CoTa2 (I4/mcm), +2% biaxial strain in the (110) plane; MS0 (remark: doubtful: the average over energy may be far from the value at the Fermi level itself, and can even change the other way); N(E) within ~0.2 eV of E_F 0.867 states/eV per atom
Sn2Cd3ZnSr2Si2 (C2); PET-OMat-S (machine-learned potential); frequency of the lowest Γ-point optical mode (negative values denote imaginary frequencies) -46.60 cm-1
Ba2CaAl (P4/mmm); PBEsol+SOC; N(E) within ~0.2 eV of E_F 0.933 states/eV per atom; mean Fermi velocity ⟨v_F⟩ 2.902 10⁵ m/s
Bi2Au3KRb2 (R-3m); PBEsol; volume 32.2 Å³/atom
PtAl (P3m1); r2SCAN; room-temperature resistivity 18.1 μΩ cm [experimental value: PtAl (cubic chiral B20 (FeSi type), P213): resistivity = 51 μΩ cm (single crystal, 300 K, electrical transport)]
SnMgNa2Se4 (I-4), at 2 GPa; r2SCAN (remark: without LO-TO splitting); highest optical phonon frequency at Γ 327 cm-1
Rh2W (Cmcm); PBEsol; volume 14.1 Å³/atom
Mo2Ti3Nb4 (P-3m1), on the lattice of Nb4W3Mo2; PBEsol+DMFT; largest screened d-shell local moment in the paramagnetic phase 0.291 μB; largest instantaneous d-shell magnetic moment 1.755 μB; quasi-particle mass in units of the bare band mass 1.177
antiperovskite Ba3SnO (Pm-3m); PBEsol; speed of sound (longitudinal, polycrystalline) 3.677 km/s; polycrystalline transverse sound velocity 2.182 km/s; Debye temperature derived from elastic moduli 228.3 K
Sn2Hf (Cmcm), -2.25% biaxial strain in the (001) plane, other dimensions held; HSE06; N(E) within ~0.2 eV of E_F 0.262 states/eV per atom; elastic strain energy 15.36 meV atom⁻¹; mean biaxial stress (tension positive) -5.141 GPa
Cu2Pt3 (R-3m), at 16 GPa; HSE06; theoretical VBM–CBM gap 0.00 eV
SnCaF6 (P312), at 4 GPa; QSGW; theoretical VBM–CBM gap 11.93 eV
CuLa2Sr (P4mm); r2SCAN; E_form 0.02 eV/atom
TiZrCa2N4 (P2/m), at 4 GPa; GW (G₀W₀@r2SCAN); theoretical minimum direct energy gap 0.923 eV
CaSiTeO6 (P-6c2), +3% uniaxial strain along [0001]; SevenNet-0 (machine-learned potential); elastic strain energy 4.299 meV atom⁻¹; σ_uniaxial (tensile > 0) 3.674 GPa
Tl3Pd2 (P-3m1); HSE03; volume 22.4 Å³/atom